Computed values

Compound, Symmetry, System, Theory, Average volume per atom [A^3/atom], expt.
rhombohedral PbMgF6, "R-3, No. 148", -, r2SCAN, 13.7, volume 13.88 Å³/atom (diffraction)
trigonal NeTl2Ca3O4, "P-3m1, No. 164", -, r2SCAN, 18.3, -
orthorhombic MgRuSi, "Pnma, No. 62", -, r2SCAN, 15.3, -
monoclinic potassium pentafluoromanganate(III), "C2/c, No. 15", -, r²SCAN+U+rVV10, 15.9, -
rhombohedral EuIr2P, "R-3m, No. 166", -, r2SCAN, 17.1, -
As2O2Cl6, C2/m, -, r²SCAN+rVV10, 24.6, -
Ti2AgAu, Pmm2, no spin, r2SCAN, 16.7, -
Nb5Se4, I4/m, -, r2SCAN, 18.9, -
tetragonal magnesium cyanamide, "I-42d, No. 122", -, PBE, 14.4, -
orthorhombic indium oxyhydroxide, "Pmn2_1, No. 31", -, optB86b-vdW, 10.2, volume 9.80 Å³/atom (diffraction)
cubic Ba2CuReO6, "Fm-3m, No. 225", -, r2SCAN, 13.6, -
tetragonal Sr2GaRuO6, "P4/mmm, No. 123", -, r2SCAN, 11.9, -
orthorhombic Na2AgAs, "Cmcm, No. 63", -, PBE, 23.4, Na2AgAs (C2221): volume 22.60 Å³/atom (diffraction)
MgBeTe2, Pna21, -, r²SCAN+rVV10, 27.5, -
orthorhombic CrAl, "Cmmm, No. 65", treated as non-magnetic, r2SCAN, 12.8, -
hexagonal Ca2PtGe3, "P6/mmm, No. 191", -, r2SCAN, 21.8, volume 21.75 Å³/atom (diffraction)
Sr3CaV4O12, I4/mmm, -, r2SCAN, 11.2, -
monoclinic double perovskite Sr2NiTeO6, -, -, r2SCAN, 12.4, volume 12.33 Å³/atom (diffraction)
cubic TaVRu2, "Fm-3m, No. 225", -, PBE, 14.9, -
ScTaVB6, P6mm, -, r2SCAN, 8.9, -
CdZn3S4, Pmn21, -, r2SCAN, 20.9, -
tetragonal Pd2InBi2, "P4/mmm, No. 123", -, r2SCAN, 22.3, -
rhombohedral Hf2Al3C4, "R-3m, No. 166", -, r2SCAN, 11.7, -
orthorhombic AgNiPt2O6, "Immm, No. 71", -, r²SCAN+U, 11.3, -
triclinic FeThBr6, "P1, No. 1", -, r²SCAN+U+rVV10, 32.3, -
tetragonal CuPaO4, "P4/nmm, No. 129", -, r²SCAN+rVV10, 13.2, -
cubic potassium bismuth sulfide, "Fd-3m, No. 227", -, r2SCAN, 27.0, "KBiS2 (R-3m): volume 27.18 Å³/atom (293 K, diffraction)"
orthorhombic NaBa2NbO4(O2), "Imm2, No. 44", -, r2SCAN, 15.9, -
monoclinic CsCoCl4, "P2_1/c, No. 14", -, r²SCAN+U+rVV10, 27.2, -
rhombohedral CuAlP2Se6, "R3, No. 146", -, r²SCAN+rVV10, 23.1, -
elpasolite-type K2NaGaF6, "Fm-3m, No. 225", -, r²SCAN0, 13.6, -
rhombohedral thallium metaborate, "R32, No. 155", -, r2SCAN, 17.8, TlBO2 (P41): volume 15.91 Å³/atom (diffraction)